Calculated properties

[r²SCAN] Sr2Au3Ge in R-3m, No. 166: mean atomic volume = 22.7 Å^3/atom
[PBEsol] L12 Pt3Ni in Pm-3m (remark: without LO-TO splitting): highest Γ-point phonon frequency = 214 cm^-1
[PBEsol] Fr4SeS5 in Cm, No. 8: E_f = -0.80 eV/atom
[MACE-MPA-0+D3(BJ) (machine-learned potential)] Ba2SrCaO4 in P2/m, +3.6% shear strain between [100] and [010]: strain energy = 3.421 meV per atom, τ = 1.667 GPa
[r²SCAN] Zn2TiGeO6 in R3, No. 146: mean atomic volume = 9.8 Å^3/atom
[optB86b-vdW] TiAgAl3 in P3m1: calculated energy gap = 0.00 eV
[PET-OMat-S (machine-learned potential)] VW in Fd-3m, No. 227, (111)-plane biaxial strain: +1.5%: strain energy = 5.119 meV per atom, half-trace of the in-plane stress tensor (compression negative) = 3.797 GPa
[MACE-MPA-0 (machine-learned potential)] CdTe in R3m, No. 160: mean atomic volume = 36.8 Å^3/atom; vs measured: CdTe (F-43m): volume = 34.01 Å³/atom (diffraction)
[HSE06] TaGeSi in Fdd2, No. 43: E_f = -0.34 eV/atom
[vdW-DF-C09] Mg4La in I4/m: mean atomic volume = 25.7 Å^3/atom
[r²SCAN+rVV10+SOC] In4AlP4Sb in R3m, No. 160: mean atomic volume = 26.1 Å^3/atom
[PBEsol] Ca2Ni3 in P-3m1, No. 164, at the lattice parameters of Sr2Ni3: min. optical phonon freq. at Γ (imag. as negative) = 70.94 cm^-1
[optB86b-vdW] AgAuI2 in P6_3/mmc, No. 194: E_f = -0.23 eV/atom
[HSE06] SiGe in P-6m2, No. 187, +2.4% shear, axes [0001] and [11-20]: calculated minimum direct band gap = 1.238 eV, strain energy = 2.048 meV per atom, τ = 1.279 GPa
[r²SCAN+rVV10] Cs2PbClI3Br2 in Fmm2, No. 42: E_f = -1.41 eV/atom
[r²SCANh] Na2ZrBr6 in Fm-3m, No. 225: calculated energy gap = 3.64 eV
[MS-B86bl] Y3LuCo4 in Cm, No. 8: DOS near EF (about ±0.4 eV) = 1.099 states/eV per atom
[mBJ] Ba2SrO3 in Immm, No. 71: calculated energy gap = 3.65 eV
[PBEsol] ilmenite-type MgGeO3 in R-3, No. 148, -2% uniaxial strain parallel to [0001]: mean atomic volume = 9.7 Å^3/atom; vs measured: unstrained MgGeO3 (R-3): volume = 9.67 Å³/atom (diffraction)
[r²SCAN] WIr3 in Pm-3m, No. 221 (remark: without LO-TO splitting): highest Γ-point phonon frequency = 166 cm^-1
[PET-MAD-S 1.6 (machine-learned potential)] InScMo2O8 in P-3m1, No. 164: elastic constant C44 = 16.74 GPa, VRH Poisson's ratio = 0.273, aggregate compressional wave velocity VP = 4.048 km s⁻¹, transverse elastic wave velocity in the polycrystal = 2.263 km s⁻¹, Debye temperature from elastic constants = 286.7 K
[PET-OMAD-S (machine-learned potential)] SrRhSi3 in I4mm, No. 107: E_f = -0.68 eV/atom
[AM05] SrAg2GeS3Se in P1 (remark: doubtful: it includes the strain energy of another functional's geometry): E_f = -0.68 eV/atom
[TPSS] rocksalt TiC, +1% uniaxial strain parallel to [110]: calculated energy gap = 0.00 eV